Simulation summary

DFT-PBEsol run on tetragonal Ca1 O6 Ru2 Sr1 [I-42m] finished: density of states within about 0.2 eV of the Fermi level = 0.582 states/eV per atom, spin polarisation near the Fermi level = -26.00 %, largest spin moment on one atom = 1.122 μB
DFT-PBE run on monoclinic Al1 Bi1 Co2 [P2₁] finished: shortest distance from Al to its first shell of neighbours = 2.405 Å, longest distance from Al to its first shell of neighbours = 2.771 Å
DFT-PBE run on wurtzite cadmium(II) telluride finished: lattice constant a = 4.658 Å, lattice constant c = 7.639 Å, density = 5.552 g/cm³, mean distance to the nearest neighbour = 2.855 Å [measured: a = 4.57, c = 7.47 Å (hexagonal), density = 5.9 g/cm³ (wurtzite, 300 K)]
DFT-PBE run on D022 niobium trialuminide, 6 GPa (remark: doubtful) finished: resistivity times mean free path, ρλ (along c) = 69.43 10⁻¹⁶ Ω m²
DFT-PBE run on monoclinic Cd1 Co2 Mg3 Te6 [Pm] finished: volume = 31.8 Å³/atom
DFT-PBEsol run on monoclinic WO3 [P21/c], +2% biaxial strain in the (001) plane finished: volume = 13.9 Å³/atom [measured: unstrained WO3 (P21/c): volume = 13.22 Å³/atom (diffraction)]
rigid-ion Morse (force field) run on Ba2TiSnO6 [P4/mmm], -0.8% biaxial strain in the (100) plane finished: energy relative to the unstrained cell = 1.443 meV/atom, mean in-plane stress, positive in tension = -2.184 GPa
SCAN run on cubic Co1 Fe1 Si1 Zn1 [F-43m] finished: theoretical band gap = 0.00 eV
DFT-PBE run on rhombohedral Al3 As3 In2 Sb2 [R3m] (remark: doubtful: it includes the strain energy of another functional's geometry) finished: formation energy = -0.25 eV/atom
DFT-PBEsol run on orthorhombic Hf1 Nb2 Si4 Ta1 [Pmm2] finished: density of states within about 0.2 eV of the Fermi level = 0.457 states/eV per atom
PBE+D3 run on rhombohedral Al2 As6 Ga5 Sb1 [R3m], 8 GPa finished: theoretical smallest direct gap = 0.270 eV
PBE+U run on tetragonal Cr1 Cu1 F8 Tl4 [P4/mmm] finished: largest spin moment on one atom = 3.310 μB
SevenNet-l3i5 (machine-learned potential) run on monoclinic Cu2 Ir2 Mo1 W3 [Pm], biaxial ε_∥ = +3%, (010) plane finished: volume = 15.2 Å³/atom
r2SCAN+rVV10 run on monoclinic Pb1 Se1 Sn1 Te1 [Pm] finished: volume = 31.2 Å³/atom
DFT (LDA) run on MgZn5Se6 [P3m1] finished: lattice constant a = 3.966 Å, lattice constant c = 19.63 Å, density = 5.122 g/cm³, mean distance to the nearest neighbour = 2.426 Å, shortest distance from Se to its first shell of neighbours = 2.412 Å, longest distance from Se to its first shell of neighbours = 2.555 Å
DFT-PBEsol run on tetragonal Al3 Co1 [P4/mmm], biaxial ε_∥ = +1.6%, (001) plane finished: volume = 14.1 Å³/atom